{"formula": "Cl", "sg": "Cmce", "xc": "rev-vdW-DF2", "formation energy [eV atom⁻¹]": -0.20}
{"formula": "SrS", "sg": "Pm-3m", "xc": "PBE0", "formation energy [eV atom⁻¹]": -2.05, "lab value": "SrS (NaCl type, Fm-3m): formation enthalpy -2.344 eV/atom"}
{"formula": "Cu2Co(AsO4)2", "sg": "P-1", "xc": "r2SCAN+U", "formation energy [eV atom⁻¹]": -1.23}
{"formula": "ScIn3S6", "sg": "R3", "xc": "HSE", "formation energy [eV atom⁻¹]": -1.00}
{"formula": "Nb7Mo5", "sg": "P4/mmm", "xc": "r²SCAN", "formation energy [eV atom⁻¹]": -0.12}
{"formula": "MgNi4Al3", "sg": "R-3m", "xc": "r²SCAN", "formation energy [eV atom⁻¹]": -0.54}
{"formula": "Fe4CoAl5", "sg": "P4/mmm", "xc": "r²SCAN", "formation energy [eV atom⁻¹]": -0.29}
{"formula": "SmCrS3", "sg": "Pnma", "xc": "r2SCAN+rVV10", "formation energy [eV atom⁻¹]": -1.77}
{"formula": "Sr3Al3NbSi2O14", "sg": "P321", "xc": "HSE", "formation energy [eV atom⁻¹]": -3.13}
{"formula": "Ti6TlBi", "sg": "Pm-3", "xc": "r²SCAN", "formation energy [eV atom⁻¹]": -0.13}
{"formula": "Ba6P3O", "sg": "Cmc21", "xc": "r2SCAN+rVV10", "formation energy [eV atom⁻¹]": -1.47}
{"formula": "SiS2", "sg": "Fd-3m", "xc": "r²SCAN", "formation energy [eV atom⁻¹]": -0.59, "lab value": "SiS2 (Ibam): formation enthalpy -250 kJ/mol (298 K, thermochemical tables)"}
{"formula": "SrBiSe2F", "sg": "P4/nmm", "xc": "optB86b-vdW", "formation energy [eV atom⁻¹]": -1.84}
{"formula": "downeyite (SeO2)", "xc": "r2SCAN+rVV10", "formation energy [eV atom⁻¹]": -0.75, "lab value": "formation enthalpy -230.1 kJ/mol (298 K)"}
{"formula": "HfGeTe3", "sg": "Pnma", "xc": "r2SCAN+rVV10", "formation energy [eV atom⁻¹]": -0.58}
{"formula": "PrMo2Si2C", "sg": "P4/mmm", "xc": "r2SCAN+rVV10", "formation energy [eV atom⁻¹]": -0.49}